First-principles data

## SbP, sheet
GGA-PBE results
CBM depth below vacuum: 3.7 eV

## ordered In0.5Ga0.25Al0.25P0.5As0.5 (Pm, No. 6), ordered, space group Pm, 46% unlike pairs
GGA-PBE results
unit cell dimension a: 6.796 Å
b-axis length: 4.120 Å
c-axis length: 7.140 Å
crystal density: 4.470 g/cm^3
average nearest-neighbor distance: 2.468 Å

## WSTe (P63mc), P3m1 order with 40% unlike pairs
SevenNet-l3i5+D3(BJ) (machine-learned potential) results
total energy with respect to the P-3m1 configuration with 10% unlike-atom pairs: -8.156 meV/atom

## ordered PbSe0.5Te0.5 (R3m, No. 160)
HSE results
calculated minimum direct band gap: 1.540 eV
experimental value: PbSe0.5Te0.5 (alloy, Fm-3m): band gap = 0.3 eV (300 K, optical gap)

## SrCaPbTiO6 (I-4), -2.25% biaxial strain in the (001) plane, other dimensions held
GGA-PBEsol results
me*: 0.43 m_e

## RuAgO3 (Fd-3m)
PET-OMAD-S (machine-learned potential) results
volume: 12 Å^3/atom

## ordered In0.5Al0.5P0.5Sb0.5 (P3m1, No. 156)
GGA-PBEsol results
Hill shear modulus: 28.87 GPa
VRH-averaged elastic modulus E: 74.43 GPa
elastic stiffness coefficient c11: 101.0 GPa
elastic stiffness coefficient c12: 41.65 GPa
elastic stiffness coefficient c13: 30.67 GPa
elastic stiffness coefficient c33: 121.9 GPa

## SiGa (P63mc, No. 186)
GGA-PBEsol results
N(E) within ~0.2 eV of EF: 0.372 states/eV per atom
mean magnitude of the group velocity on the Fermi surface: 9.323 10⁵ m/s
energy relative to the I-4m2 phase: 96.23 meV/atom

## RuNi2Ge6 (ruthenium nickel germanide) (P-3m1, No. 164), same cell size and shape as RuNi2Si6
DFT-LDA results
N(E) within ~0.2 eV of EF: 0.333 states/eV per atom

## Pb3HfNb2O9 (lead hafnium niobium oxide) (Cmmm, No. 65), -2.4% isotropic strain within the (001) plane
GGA-PBEsol results
volume: 13 Å^3/atom

## InB7N8 (Cmm2), at 2 GPa
rev-vdW-DF2 results
longest In bond length in the first coordination shell: 1.889 Å
ΔV/V: -4.617 %

## Sn3SiC4 (P-43m), -0.75% biaxial strain in the (001) plane
GGA-PBE results
calculated band gap Eg: 1.6 eV

## InAl2PAs2 (Imm2), +1.2% biaxial strain in the (010) plane
HSE06@PBE results
calculated minimum direct band gap: 1.863 eV

## Sn2Ta4C3Ge3 (P3m1)
rev-vdW-DF2 results
calculated band gap Eg: 0.0 eV

## AlInGa2Sb4 (P222)
optB88-vdW results
volume: 26 Å^3/atom

## Na-Pb compound NaPb (R-3m, No. 166)
PET-MAD-S 1.6 (machine-learned potential) results
volume: 29 Å^3/atom
experimental value: NaPb (I41/acd): volume = 31.04 Å³/atom (diffraction)

## normal spinel Mg2SnO4 (Fd-3m)
PBEsol+D3(BJ) results
static k value: 10
experimental value: Mg2SnO4 (alloy, Fd-3m): static permittivity = 7.6 (microwave cavity)

## Mg2ZnO3 (magnesium zinc oxide) (P63mc, No. 186)
r²SCAN results
total energy with respect to the P3m1 configuration with 17% unlike-atom pairs: -1.903 meV/atom

## ZnSiSe3 (Cm, No. 8), external pressure of 1 GPa
rVV10 results
mh* (harmonic average over directions): 0.501 m_e

## ordered AlAs0.5Sb0.5 (P-4m2, No. 115)
PET-MAD-S 1.6 (machine-learned potential) results
formation enthalpy: -0.4 eV atom⁻¹

## gallium antimonide (I-4m2, No. 119)
SCAN results
remark: doubtful: it includes the strain energy of another functional's geometry
energy relative to zinc blende: 222.2 meV/atom

## silica (C2/c, No. 15), -1.5% strain applied along the [001] axis
GGA-PBE results
longest O bond length in the first coordination shell: 1.628 Å

## Sb2Te3 (C2/m)
r²SCANh results
calculated minimum direct band gap: 0.785 eV

## AuSbAsBr (R3m, No. 160)
AM05 results
volume: 25 Å^3/atom